First-principles data

r2SCAN predicts that Th4Pd15Cd (space group P4/mmm) has a volume of 18.0 Å³/atom.
Experimentally, Ni3Sn4 (C2/m) has a volume of 17.86 Å³/atom (diffraction). PBEsol gives monoclinic Ni3Sn4 (space group C2/m, no. 12) a volume of 17.5 Å³/atom.
As measured, BiNaO2 (C2/c) has a volume of 15.60 Å³/atom (diffraction). r2SCAN predicts that monoclinic BiNaO2 (space group C2/c, no. 15) has a volume of 15.5 Å³/atom.
r2SCAN gives orthorhombic AlMgMn (space group Imma, no. 74) a volume of 17.2 Å³/atom.
r2SCAN gives triclinic Ba4Fe4O11 (space group P1, no. 1) a volume of 13.8 Å³/atom.
r2SCAN+U gives orthorhombic CaO3V a volume of 10.8 Å³/atom.
r2SCAN predicts that cubic B6Co21Hf2 (space group Fm-3m, no. 225) has a volume of 10.1 Å³/atom.
r2SCAN predicts that hexagonal Pt3Zr5 (space group P63/mcm, no. 193) has a volume of 19.9 Å³/atom.
r2SCAN predicts that hexagonal Bi2PtZr6 (space group P-62m, no. 189) has a volume of 22.8 Å³/atom.
When InTe (Fm-3m) is measured, the volume is 29.22 Å³/atom (diffraction). r2SCAN+rVV10 gives rock-salt InTe (treated as non-magnetic) a volume of 29.6 Å³/atom.
r2SCANh predicts that rhombohedral In3O6V (space group R-3, no. 148) has a volume of 12.3 Å³/atom.
r2SCANh gives triclinic AgF6Pb (space group P-1, no. 2) a volume of 15.3 Å³/atom.
r2SCAN predicts that tetragonal GaHf4Ni (space group P4/mcc, no. 124) has a volume of 18.7 Å³/atom.
r2SCAN+U gives orthorhombic Cu3O6Sc (space group Cmmm, no. 65) a volume of 10.2 Å³/atom.
Experimentally, BBiO3 (P21/c) has a volume of 13.07 Å³/atom (diffraction). r2SCAN gives monoclinic BBiO3 (space group P21/c, no. 14) a volume of 13.1 Å³/atom.
Experimentally, H5IO6 (P21/c) has a volume of 9.30 Å³/atom (diffraction). r2SCAN+rVV10 gives monoclinic H5IO6 (space group P21/c, no. 14) a volume of 8.9 Å³/atom.